Simulation summary

r²SCAN run on wurtzite MgO (P63mc), (10-10) surface, 5.7 Å film finished: theoretical smallest direct gap = 3.662 eV [experiment: bulk MgO (Fm-3m): band gap 8.0 eV (probably optical gap)]
HSEsol run on vacancy-ordered double perovskite Rb2TiCl6 (Fm-3m), (111) surface, 11.8 Å film finished: theoretical smallest direct gap = 3.557 eV
HSE06@PBE run on LiAlBr4 (Cmmm) finished: theoretical smallest direct gap = 3.667 eV
HSE06@PBE run on trigonal ordered InSe₀.₅S₀.₅ (P3m1) finished: theoretical smallest direct gap = 1.145 eV
r²SCAN run on cadmium telluride (CdTe) finished: theoretical smallest direct gap = 1.290 eV [experiment: band gap 1.5 eV (bulk)]
HSE run on (0001) hexagonal sodium bismuthide surface (P6₃/mmc), 14.4 Å film finished: theoretical smallest direct gap = 0.458 eV [experiment: Na3Bi (monolayer (single triple layer), (001) oriented, P63/mmc): band gap 0.44 eV (monolayer, film, 5 K, scanning tunnelling spectroscopy)]
PW91 run on trigonal Cd₂ZnTe₃ (cadmium zinc telluride) (P3m1), (112̄0) surface, 6.7 Å film finished: theoretical smallest direct gap = 1.700 eV
HSE06@PBE run on monoclinic SnGeSb₄Te₈ (Cm), two-dimensional (2D) nanosheet, 1 layer finished: theoretical smallest direct gap = 0.620 eV
optB86b-vdW run on monoclinic ZrSn₂Se₆ (zirconium tin selenide) (C2/m) (remark: doubtful: the gap is so narrow that the bands may be crossed or inverted) finished: theoretical smallest direct gap = 0.308 eV
HSE06@PBE run on rhombohedral Li₂BiNbO₆ (lithium bismuth niobium oxide) (R3̄), (112̄0) surface, 7.7 Å film finished: theoretical smallest direct gap = 2.654 eV
PBE0@PBE run on indium arsenide (InAs), (110)-cut slab, about 13 Å thick, with Sb for the outermost As finished: theoretical smallest direct gap = 1.276 eV
HSE06@PBE run on (110) cristobalite-like germanium diselenide surface (I4̄2d), 10.2 Å film finished: theoretical smallest direct gap = 2.334 eV [experiment: bulk GeSe2 (P21/c): band gap 2.5 eV (crystalline)]
r2SCAN+D3(BJ) run on In2Ga2SSe3 (Cm) finished: theoretical smallest direct gap = 1.089 eV
optB88-vdW run on (110) rock-salt lithium chloride surface, 10.7 Å film finished: theoretical smallest direct gap = 5.194 eV [experiment: bulk LiCl (Fm-3m): band gap 9.5 eV (approximate, exciton absorption not clearly separated, optical absorption)]
WC run on 3R-gallium selenide, two-dimensional (2D) nanosheet, 1 layer finished: theoretical smallest direct gap = 2.018 eV [experiment: GaSe (R3m): band gap 2.3 eV (film, doped, 3 layers, 77 K, Scanning tunnelling spectroscopy)]
r²SCAN run on (112̄0) rhombohedral B₂NP surface (R3m), 5.8 Å film finished: theoretical smallest direct gap = 1.481 eV
GGA-PBEsol run on 3R-WS2 (R3m) finished: theoretical smallest direct gap = 1.922 eV [experiment: smallest direct gap 2.06 eV (3R, 77 K, A exciton transition energy, exciton binding not added)]
HSE run on (001) γ-lithium aluminate surface, 4.7 Å film finished: theoretical smallest direct gap = 5.028 eV
HSE06@PBE run on (112̄0) rhombohedral AlBN₂ surface (R3m), 7.1 Å film finished: theoretical smallest direct gap = 3.596 eV
LDA run on (112̄0) rhombohedral ordered Sc₀.₅Al₀.₅N surface (R3̄m), 6.0 Å film finished: theoretical smallest direct gap = 1.497 eV
GGA-PBEsol run on (110) orthorhombic ordered Sn₀.₅Si₀.₅O₂ surface (C222₁), 5.1 Å film finished: theoretical smallest direct gap = 2.961 eV
HSE06@PBE run on 3R-molybdenum diselenide, two-dimensional (2D) nanosheet, 2 layers finished: theoretical smallest direct gap = 2.100 eV [experiment: bulk MoSe2 (2H, P63/mmc): smallest direct gap 1.69 eV (single crystal, 77 K, A exciton series limit, E perpendicular to c, exciton absorption series)]
GGA-PBEsol run on trigonal Ge₂SbBiSe₅ (P3m1), two-dimensional (2D) nanosheet, 1 layer finished: theoretical smallest direct gap = 0.729 eV
HSE06@PBE run on CdSnS2 (R3m), sheet, 2 layers finished: theoretical smallest direct gap = 1.167 eV